First-principles data

tetragonal PtNiAl₂(100) slab [I4/mmm], film thickness 8.3 Å by DFT (PBEsol) → surface energy 1.50 J/m²
Sn2BiSb3Te8 [Pm] by rev-vdW-DF2 → formation energy -0.20 eV per atom
orthorhombic Al₂Ga₂P₃As [Amm2] by DFT (PBE) (remark: doubtful) → mean electron effective mass 0.18 electron masses
HgMgSe2 [P3m1] by MACE-MPA-0 (machine-learned potential) → volume 29.1 Å³ per atom
orthorhombic TiW(010) slab [Cmmm], film thickness 9.1 Å by DFT (PBEsol) (remark: doubtful: it includes the strain energy of another functional's geometry) → surface energy 2.83 J/m²
trigonal InGaS₂ [P3m1], freestanding sheet, 3 layers thick by PET-MAD-S 1.6+D3(BJ) (machine-learned potential) → cleavage energy 0.31 J/m²
B1 CsI by PET-OMat-S (machine-learned potential) → bulk modulus 8 GPa [experimental value: CsI (phase not stated): bulk modulus = 12.4 GPa (295 K, cubic, from single-crystal elastic constants)]
BiSeI [Pnma], (010) surface, 8.4 Å film by r2SCAN meta-GGA → electron affinity 4.09 eV [experimental value: BiSeI (Pnma): electron affinity = 4.1 eV (film, UPS ionisation energy minus the measured optical gap)]
Hf2N2ClBr [R3m], neutral Br vacancy, 24-atom cell, from the pure elements by vdW-DF-C09 (remark: doubtful: it includes the strain energy of another functional's geometry) → formation energy 3.87 eV
wurtzite InN(11-20) slab [P6₃mc], film thickness 5.3 Å by DFT-LDA → surface energy 1.68 J/m²
trigonal Se [P3₁21], P at a substitutional site, -0.8% (0001) epitaxial strain, dopant fraction 1/27 by DFT (PBE) (remark: doubtful) → substitution energy 0.47 eV
HfZrW4 [F-43m] by DFT (PBE) → density of states within about 0.4 eV of the Fermi level 0.480 states/eV per atom
monoclinic InSb₃Se₃Te₃ [Cm], freestanding sheet, 2 layers thick by DFT-LDA (remark: doubtful) → electron affinity 5.29 eV
hexagonal LaTiAl₄(11-20) slab [P6/mmm], film thickness 8.9 Å by PET-OMAD-S (machine-learned potential) → surface energy 0.98 J/m²
Sn2SiGe3 [P3m1], Al substituting for Sn (site 2 of 2), 1 in 8 by DFT (PBE) → lattice constant a 4.204 Å, lattice constant c 10.44 Å, mean distance from the doped site to its 4 nearest neighbours 2.541 Å, change in volume per atom -2.017 %
hexagonal antiperovskite NaBa₃N(11-20) slab, film thickness 16.7 Å by DFT (PBEsol) → density of states within about 0.2 eV of the Fermi level 0.822 states/eV per atom
monoclinic Bi₂Sb₂Se₃Te₃ [Pm] by PET-OMat-S+D3(BJ) (machine-learned potential) → bulk modulus 34 GPa
HfSSe [P3m1], sheet, 3 layers by PBE+D3(BJ) → hole mass (harmonic mean over directions) 0.212 m_e
tetragonal WNi [P4/mmm] by PW91 → volume 13.4 Å³ per atom
tetragonal TiMoPd₂Si₄ [P4/mmm], Cd dopant on a Pd site (next to 2 Pd, 8 Si and 4 Ti), 1 out of 8 by DFT (PBEsol) → density of states within about 0.4 eV of the Fermi level 0.457 states/eV per atom
1T-HfS2 [P-3m1], sheet, 3 layers by r2SCAN meta-GGA → ionization potential 6.64 eV
Hf4S5ClSe2 [P3m1], far pair by r2SCAN meta-GGA (remark: doubtful: it includes the strain energy of another functional's geometry) → interaction energy of the pair (negative for attraction) -0.008 eV
orthorhombic Ta₂W₂Mo(010) slab [Fmm2], film thickness 4.6 Å by DFT (PBE) (remark: doubtful) → density of states within about 0.2 eV of the Fermi level 1.245 states/eV per atom
monoclinic Ge₂BiSbTe₅ [Cm] by DFT (PBEsol) → lattice constant a 13.45 Å, lattice constant b 6.059 Å, lattice constant c 9.516 Å, density 6.705 g/cm³, mean distance to the nearest neighbour 2.865 Å, β of the conventional cell 134.6 °